Compound & Space group & Case & lab value & Functional & Result \\
\hline
W3GeO8 & Immm & - & - & DFT-PBEsol & formation energy -1.8 eV per atom \\
La4SbAs3 & Pm-3m & - & - & DFT-PBEsol & density 6.279 g/cm³; mean distance to the nearest neighbour 3.101 Å; lattice constant a 6.202 Å; mean distance from Sb to its 6 nearest neighbours 3.101 Å; mean distance from As to its 6 nearest neighbours 3.101 Å \\
CuGa2S3Br & Cm & - & - & DFT (r2SCAN) & mean distance from Ga to its 4 nearest neighbours 2.305 Å \\
W3Al4 & I4/mmm & - & - & DFT (r2SCAN) & density of states within about 0.2 eV of the Fermi level 0.592 states/eV per atom; shear modulus (Hill average) 89.02 GPa; Young's modulus (Hill average) 229.3 GPa; elastic constant C11 237.1 GPa; elastic constant C12 168.6 GPa; elastic constant C13 130.1 GPa \\
zinc blende BN & - & - & volume = 5.91 Å³/atom (diffraction) & DFT-PBEsol & volume 6 Å³ per atom \\
Sr3PtO4 & I4/mmm & - & - & DFT (LDA) & formation energy -2.5 eV per atom \\
Mg2NiZn3 & R-3m & - & - & DFT (r2SCAN) & density 5.619 g/cm³; mean distance to the nearest neighbour 2.642 Å; lattice constant a 5.027 Å; lattice constant c 12.29 Å; mean distance from the Zn site to its 6 nearest neighbours 2.512 Å \\
Lu2SnSe & R-3m & at the lattice parameters of La2SnSe & - & hybrid DFT (HSE06) & theoretical band gap 0.0 eV \\